Ta4Te7S (space group Pm), +3% biaxial strain in the (001) plane
functional: rev-vdW-DF2
cell volume per atom: 27 A^3/atom

Cd₂MgSe₃ (space group P3m1)
functional: DFT (r2SCAN)
directionally averaged hole effective mass (harmonic mean): 0.338 m_e

N₃TiVZr (space group P3m1), biaxial ε∥ = +0.8%, (0001) plane
functional: DFT (r2SCAN)
cell volume per atom: 10 A^3/atom

Mg₃STe₂ (space group P3m1)
functional: DFT-PBEsol
incompressibility: 41 GPa

CoNi₃Ti₄ (space group Cm), Cm-type order, 50% pairs of dissimilar atoms
functional: DFT (r2SCAN)
DOS within ~0.4 eV of EF: 0.731 states/eV per atom

Al₃As₃InN (space group Pmm2)
functional: BEEF-vdW
GH: 39.59 GPa
isotropic Young's modulus in the Voigt–Reuss–Hill (VRH) scheme: 100.8 GPa
Poisson's ratio (Hill): 0.273
calculated Vickers hardness (empirical relation): 5.979 GPa
longitudinal sound velocity vl (polycrystalline): 5.400 km/s

La₄RuZn₃ (space group Pmm2)
functional: DFT-PBEsol
density: 7.077 g/cm³
average nearest-neighbor distance ⟨dNN⟩: 2.826 Å
unit cell dimension a: 3.987 Å
lattice constant b: 4.587 Å
lattice parameter c: 10.94 Å
⟨dNN⟩ (Zn site, 9-fold coordination): 3.068 Å

CoCuNbRh (space group F4̄3m)
functional: SCAN
remark: doubtful: it includes the strain energy of another functional's geometry
E_form: -0.2 eV per atom

B₄CCl₆O (space group R3m), [0001], [112̄0] shear strain component = +1.5%
functional: rMS-RPBEl
remark: doubtful: the result may have an error that comes from the set-up or the analysis
electron effective mass: 3.47 m_e

EuNiPb₃ (space group I4mm)
functional: DFT-PBEsol
maximum local spin moment: 6.607 μB

RbCd4P2Sb (space group R-3m)
functional: DFT-PBEsol
cell volume per atom: 27 A^3/atom

PtSSe₃Zr (space group Cm)
functional: HSE06+D3
photon energy at which the absorption coefficient reaches 10 μm⁻¹: 1.872 eV
reflectance R at λ = 589 nm: 38.74 %
optical constant n at 589 nm: 4.035
imaginary refractive index (589 nm): 0.998
optical constant n at 193 nm: 2.046
imaginary refractive index (193 nm): 1.889

CoFePt (space group P6₃/mmc)
functional: EAM (force field)
lowest zone-centre optic mode frequency (negative when imaginary): -155.1 1/cm

AuAg4 (space group Immm)
functional: EAM (force field)
remark: without LO-TO splitting
top zone-centre optical mode: 166 1/cm

AsHgInSe (space group R3m), [11̄00], [112̄0] shear strain component = +3.38%
functional: DFT-PBEsol
average nearest-neighbor distance ⟨dNN⟩: 2.601 Å
d_min(Se–first shell): 2.632 Å
maximum distance from Se to its first-shell neighbors: 2.711 Å

Mo₃Re₂V₂ (space group C2/m)
functional: AM05
DOS within ~0.2 eV of EF: 0.628 states/eV per atom

FeNiTe (space group P3̄m1)
functional: SOGGA
DOS within ~0.2 eV of EF: 0.723 states/eV per atom
spin polarization near the Fermi level: -10.15 %
maximum local spin moment: 2.447 μB
MAE (positive for easy axis): 0.022 meV/atom
magnetocrystalline anisotropy energy density (positive for an easy axis): 0.203 MJ/m³
orbital contribution to the magnetic moment of the most magnetic element: 0.049 μB

Hf₂S₂Se₄Sn (space group P3m1), pressure: 2 GPa
functional: rev-vdW-DF2
cell volume per atom: 23 A^3/atom

Bi₂InSbTe₆ (space group Pm)
functional: rVV10
cell volume per atom: 35 A^3/atom

NiPt₂Zr₃ (space group P2₁/m)
functional: TM
DOS within ~0.4 eV of EF: 0.756 states/eV per atom

Sc4TiCd5 (space group P4/mmm)
functional: PBEsol+DMFT
largest paramagnetic-state d-shell local moment at long times: 0.799 μB
largest instantaneous d-electron local moment: 1.911 μB
quasiparticle mass enhancement: 1.219

copper(I) phosphide (space group Pm3̄m)
functional: DFT-PBEsol
cell volume per atom: 20 A^3/atom
expt.: Cu3P (P63cm): volume 12.48 Å³/atom (diffraction)

Ti3Nb (space group Pmmn), +2.25% shear strain between [100] and [010]
functional: DFT (r2SCAN)
DOS within ~0.2 eV of EF: 1.189 states/eV per atom
strain energy per atom: 1.056 meV/atom
shearing stress (τ): 0.831 GPa

Gd2AgZn (space group P4/mmm), +2% biaxial strain in the (001) plane
functional: MS-B86bl
net magnetization: 3.7 μ_B/atom

BaLa5S8 (space group I-4)
functional: DFT (r2SCAN)
cell volume per atom: 25 A^3/atom

CuInNi₂ (space group P4/mmm)
functional: TPSS
DOS within ~0.2 eV of EF: 0.342 states/eV per atom

As₂SSe₂ (space group R3̄m), pressure: 8 GPa
functional: N12-SX
calculated VBM–CBM gap: 0.4 eV
expt.: As2SSe2 (amorphous) at ambient pressure: optical gap 1.62 eV (298 K, photon energy where absorption coefficient is about 8 cm-1, optical transmission)

CsCdSb (space group P63mc)
functional: MACE-MPA-0 (machine-learned potential)
GH: 6.83 GPa
isotropic Young's modulus in the Voigt–Reuss–Hill (VRH) scheme: 18.16 GPa
single-crystal elastic constant C11: 41.71 GPa
single-crystal elastic constant C12: 17.31 GPa
single-crystal elastic constant C13: 3.21 GPa
single-crystal elastic constant C33: 33.41 GPa

CrZn (space group Pm3̄m)
functional: PBEsol+SOC
calculated VBM–CBM gap: 0.0 eV

Sr4Cu4TeSSe4 (space group P-1)
functional: PBEsol0
calculated VBM–CBM gap: 2.6 eV

alpha-tungsten carbide
functional: LDA (VWN)
calculated VBM–CBM gap: 0.0 eV
expt.: band gap 0 eV (a metal, no gap)

C₄Hf₂VW (space group R3̄m)
functional: DFT-PBEsol
cell volume per atom: 11 A^3/atom